Calculated properties

PBE gives MoZr₃Hf₂N₆ (Cm) an electronic density of states near the Fermi level (within about 0.4 eV) of 0.365 states/eV per atom.
PBE gives NiVSi (F4̄3m) a volume per atom of 13.8 A^3/atom.
SCAN predicts that ScGa2Al2N5 (R3m) (at 10 GPa) has a volume per atom of 11.0 A^3/atom.
MACE-MPA-0 (machine-learned potential) gives HgPbS₂ (P3m1) a lowest zone-center optical phonon frequency (negative if imaginary) of 16.14 1/cm.
PET-OMat-S (machine-learned potential) predicts that ordered Cd₀.₅Hg₀.₂₅Zn₀.₂₅Se (Cm) has a lowest zone-center optical phonon frequency (negative if imaginary) of -66.15 1/cm.
HSE06@PBE predicts that lithium metagallate (I4₁/amd) has a calculated E_gap of 4.71 eV. As measured, LiGaO2 (Pna21) has a band gap of 5.6 eV (powder, optical band gap).
PBE+U gives VCsS₂O₆ (Cc) a volume per atom of 17.6 A^3/atom.
HSE06@PBE gives a two-dimensional crystal of ordered Sn₀.₅Ge₀.₅Se₀.₅Te₀.₅ (in-plane uniaxial ε = -1.6%, ⊥ shortest lattice translation) a calculated E_gap of 0.96 eV.
PBEsol predicts that ordered Mg₀.₇₅Zn₀.₂₅Se (Pm3̄m) has a lowest zone-center optical phonon frequency (negative if imaginary) of 54.36 1/cm.
LDA gives ordered Cd₀.₅Hg₀.₅Te (R3m) a ΔH_f of -0.26 eV/atom.
HSE06@PBE gives lithium bismuthate (R3̄) a calculated E_gap of 2.45 eV. When LiBiO3 (Pccn) is measured, the optical gap is 1.7 eV (diffuse reflectance).
PBEsol gives Hg-1223 (Cu₃Ca₂Ba₂HgO₈) ([100] axis strained uniaxially by +0.8%) a strain energy of 0.380 meV atom⁻¹ and a uniaxial stress (tension positive) of 1.214 GPa.